{"compound": "MgZn₇O₈", "space_group": "Pm", "system": "under biaxial strain of -1.6% in the (010) plane", "method": "PBE", "average electron effective mass [mₑ]": 0.18}
{"compound": "PbZnSeTe", "space_group": "R3m", "method": "PBE", "lowest zone-centre optic mode frequency (negative when imaginary) [cm⁻¹]": 19.17}
{"compound": "rutile SnO2", "space_group": "P42/mnm", "method": "HSE06@PBE", "theoretical energy band gap [eV]": 2.34, "observed": "band gap = 3.8 eV (rutile, powder, UV-vis-NIR diffuse reflectance)"}
{"compound": "Sb2Se3", "space_group": "Pnma", "system": "-2% biaxial strain in the (100) plane", "method": "LDA", "remark": "doubtful: the k-points may have missed a band edge, or a crossing of bands", "hole effective mass (harmonic mean over directions) [mₑ]": 0.520}
{"compound": "H-LaBO3", "space_group": "P21/m", "system": "-1% uniaxial strain along [001]", "method": "PBE", "average electron effective mass [mₑ]": 2.77}
{"compound": "ZrWTe₈", "space_group": "P422", "system": "under biaxial strain of +3.6% in the (001) plane", "method": "PBEsol", "remark": "doubtful", "average DOS within approximately ±0.2 eV of the Fermi level [states/eV per atom]": 0.354}
{"compound": "Si₃C₂Ge", "space_group": "Cm", "system": "+1.5% (001) biaxial strain, out-of-plane dimension fixed", "method": "PET-MAD-S 1.6 (machine-learned potential)", "E_strain [meV per atom]": 6.282, "average in-plane normal stress (+ tensile, − compressive) [GPa]": 4.847}
{"compound": "elemental iron (Fe)", "space_group": "Fm3̄m", "method": "PBE", "remark": "doubtful", "magnetic moment per atom [μ_B/atom]": 1.01, "observed": "Fe (phase not stated): saturation moment per atom = 2.2 μB (300 K, bulk value)"}
{"compound": "Pd₅Co₃Ni₂", "space_group": "Cmmm", "method": "MACE-MPA-0 (machine-learned potential)", "lowest zone-centre optic mode frequency (negative when imaginary) [cm⁻¹]": 91.50}
{"compound": "SrCaO2", "space_group": "R-3m", "system": "at 2 GPa", "method": "PBE", "theoretical lowest direct bandgap [eV]": 3.622}
{"compound": "titania (TiO₂)", "space_group": "P6₂22", "system": "under biaxial strain of -4.5% in the (112̄0) plane", "method": "PBEsol", "strain component in the direction normal to (112̄0) [%]": 5.834}
{"compound": "rock-salt SiC", "space_group": "Fm-3m", "method": "MS2", "mean atomic volume [A^3/atom]": 8.2, "observed": "SiC (R3m): volume = 10.33 Å³/atom (diffraction)"}
{"compound": "W₂SSe₃", "space_group": "Pmn2₁", "system": "shear strain of +1.8% between the [100] and [010] directions", "method": "GFN1-xTB (tight binding)", "theoretical energy band gap [eV]": 1.45}
{"compound": "rock-salt zirconium mononitride", "space_group": "Fm3̄m", "system": "uniaxial [001] strain of -2.4%", "method": "PBE", "average DOS within approximately ±0.2 eV of the Fermi level [states/eV per atom]": 0.327, "average band velocity magnitude at EF [10⁵ m/s]": 10.16, "E_strain [meV per atom]": 11.68, "tension-positive uniaxial stress [GPa]": -13.03}
{"compound": "wurtzite germanium carbide", "space_group": "P6₃mc", "system": "at a pressure of 3 GPa", "method": "PBEsol", "change in cell volume [%]": -1.546}
{"compound": "klockmannite copper monoselenide", "space_group": "P6₃/mmc", "system": "under biaxial strain of +1.5% in the (0001) plane", "method": "MACE-MPA-0 (machine-learned potential)", "E_strain [meV per atom]": 4.432, "average in-plane normal stress (+ tensile, − compressive) [GPa]": 2.240}
{"compound": "In₄AsSb₃", "space_group": "P4̄m2", "method": "PBE+D3(BJ)", "lowest zone-centre optic mode frequency (negative when imaginary) [cm⁻¹]": 36.37}
{"compound": "C14 Laves phase TiFe₂", "system": "uniaxial [112̄0] strain of +2%", "method": "PBEsol", "mean atomic volume [A^3/atom]": 11.9, "observed": "unstrained TiFe2 (P63/mmc): volume = 13.00 Å³/atom (diffraction)"}
{"compound": "MgCdNF", "space_group": "P3m1", "method": "PBEsol", "mean atomic volume [A^3/atom]": 15.3}
{"compound": "ZrMoN₂", "space_group": "P3m1", "system": "at the lattice parameters of TiMoN₂", "method": "PBEsol", "average DOS within approximately ±0.2 eV of the Fermi level [states/eV per atom]": 0.473, "average band velocity magnitude at EF [10⁵ m/s]": 2.520}
{"compound": "Sc3In2N5", "space_group": "C2/m", "system": "+1% uniaxial strain along [001]", "method": "PBE", "mean atomic volume [A^3/atom]": 12.3}
{"compound": "VZrSe₄", "system": "atomically thin sheet, biaxial in-plane strain ε = +2.4%", "method": "MACE-MPA-0 (machine-learned potential)", "E_strain [meV per atom]": 8.139, "mean in-plane stress (σxx + σyy)/2 (negative in compression) [N/m]": 1.347}
{"compound": "CuGaS2", "space_group": "P4/mmm", "system": "+3% uniaxial strain along [001], other dimensions held", "method": "CHGNet 0.3.0 (machine-learned potential)", "E_strain [meV per atom]": 8.047, "tension-positive uniaxial stress [GPa]": 4.648}
{"compound": "ZrP2S6", "space_group": "Fdd2", "system": "+2.4% biaxial strain in the (100) plane", "method": "HSE06@PBE", "theoretical lowest direct bandgap [eV]": 3.194}
{"compound": "Mg₂Zn₃S₄Se", "space_group": "R3m", "method": "PBE", "ΔEf [eV atom⁻¹]": -0.99}
{"compound": "zinc-blende InP", "space_group": "F-43m", "system": "-0.75% uniaxial strain along [110]", "method": "optB88-vdW", "mean atomic volume [A^3/atom]": 26.6, "observed": "unstrained InP (F-43m): volume = 25.41 Å³/atom (diffraction)"}
{"compound": "InBPAs", "space_group": "Pm", "method": "PBE", "remark": "doubtful: it includes the strain energy of another functional's geometry", "ΔEf [eV atom⁻¹]": 0.13}
{"compound": "WHf₃O₈", "space_group": "C2/m", "method": "r2SCAN", "average DOS within approximately ±0.4 eV of the Fermi level [states/eV per atom]": 0.505}
{"compound": "WS3", "space_group": "P6/mmm", "method": "rev-vdW-DF2", "average DOS within approximately ±0.4 eV of the Fermi level [states/eV per atom]": 0.556}
{"compound": "Ga4P2AsSb", "space_group": "I-4", "system": "-0.8% biaxial strain in the (110) plane", "method": "PBEsol", "remark": "doubtful", "average electron effective mass [mₑ]": 0.08}
{"compound": "MnCo7", "space_group": "P4/mmm", "method": "PBE", "mean atomic volume [A^3/atom]": 11.3}
{"compound": "BiAlSb₂Te₆", "space_group": "R3m", "method": "r2SCAN+D3(BJ)", "a-axis length [angstrom]": 4.224, "c [angstrom]": 61.74, "density ρ [g/cm³]": 6.502, "mean nearest-neighbour distance [angstrom]": 2.967, "shortest center-to-vertex distance in the Al coordination polyhedron [angstrom]": 2.773, "maximum first-shell Al–neighbour separation r_max [angstrom]": 2.990}